First-principles data

SevenNet-l3i5 (machine-learned potential) run on α-Ta2C (P-3m1) finished: cell volume per atom = 14.0 Å3/atom; vs observed: volume 13.77 Å³/atom (293 K, diffraction)
PBEsol run on Ti3Zr3Au2 (R32) finished: cell volume per atom = 18.2 Å3/atom
r2SCAN run on IrIn6 (P4/mmm) finished: cell volume per atom = 24.1 Å3/atom
PBEsol+SOC run on rock salt hafnium nitride, -2.4% uniaxial strain along [111] finished: cell volume per atom = 11.3 Å3/atom; vs observed: unstrained HfN (Fm-3m): volume 11.53 Å³/atom (diffraction)
r2SCAN run on hexagonal cadmium selenide finished: cell volume per atom = 28.9 Å3/atom; vs observed: volume 28.05 Å³/atom (diffraction)
r2SCAN run on CoAlSi (P21/m) finished: cell volume per atom = 13.4 Å3/atom
PET-OMAD-S+D3(BJ) (machine-learned potential) run on trigonal Bi2Mg2Ca (P-3m1, #164), at 1 GPa finished: cell volume per atom = 27.3 Å3/atom; vs observed: Bi2Mg2Ca (P-3m1) at ambient pressure: volume 29.76 Å³/atom (diffraction)
SevenNet-0 (machine-learned potential) run on tetragonal Ag2BaSiSe4 (I-42m, #121) finished: cell volume per atom = 27.3 Å3/atom
r2SCAN run on tetragonal InTi2ScC (P4/mmm, #123) finished: cell volume per atom = 16.2 Å3/atom
HSE06 run on orthorhombic ZnBa2AsP (Ima2, #46) finished: cell volume per atom = 29.7 Å3/atom
PET-MAD-S 1.6 (machine-learned potential) run on SrCu4P2 (R-3m) finished: cell volume per atom = 15.7 Å3/atom
LDA run on chalcopyrite copper gallium diselenide finished: cell volume per atom = 20.8 Å3/atom; vs observed: volume 21.76 Å³/atom (293 K, diffraction)
optB88-vdW run on monoclinic CaSrGe2Se4 (P2/m, #10), +1.2% biaxial strain in the (001) plane finished: cell volume per atom = 26.4 Å3/atom
PET-MAD-S 1.6+D3(BJ) (machine-learned potential) run on AlBN2 (Pmn21), -1.5% biaxial strain in the (001) plane finished: cell volume per atom = 7.8 Å3/atom
vdW-DF3-opt2 run on orthorhombic Al2Ga4HgAgY2 (C222, #21) finished: cell volume per atom = 19.3 Å3/atom
PBEsol run on ZnAu2Al (Cm) finished: cell volume per atom = 15.8 Å3/atom
r2SCAN+D3(BJ) run on monoclinic Bi3SbS4Te2 (Pm, #6) finished: cell volume per atom = 28.4 Å3/atom
LDA run on zinc blende magnesium telluride, -3.6% uniaxial strain along [001] finished: cell volume per atom = 32.0 Å3/atom; vs observed: unstrained MgTe (P63mc): volume 33.00 Å³/atom (diffraction)
LDA run on NbSi2 (Cmcm) finished: cell volume per atom = 14.6 Å3/atom; vs observed: NbSi2 (P6222): volume 14.60 Å³/atom (diffraction)
PET-OMat-S (machine-learned potential) run on monoclinic InGaAl4P2Bi4 (Cm, #8) finished: cell volume per atom = 29.7 Å3/atom
TM run on hexagonal SnNb4C2P (P-6m2, #187) finished: cell volume per atom = 14.5 Å3/atom
rev-vdW-DF2 run on chalcopyrite lithium gallium selenide finished: cell volume per atom = 23.8 Å3/atom; vs observed: LiGaSe2 (Pna21): volume 22.98 Å³/atom (diffraction)
LDA run on tetragonal titanium monosulfide (I4_1md, #109) finished: cell volume per atom = 14.0 Å3/atom; vs observed: TiS (R-3m): volume 14.86 Å³/atom (diffraction)
SevenNet-0+D3(BJ) (machine-learned potential) run on PNO2F6 (C2/m) finished: cell volume per atom = 12.2 Å3/atom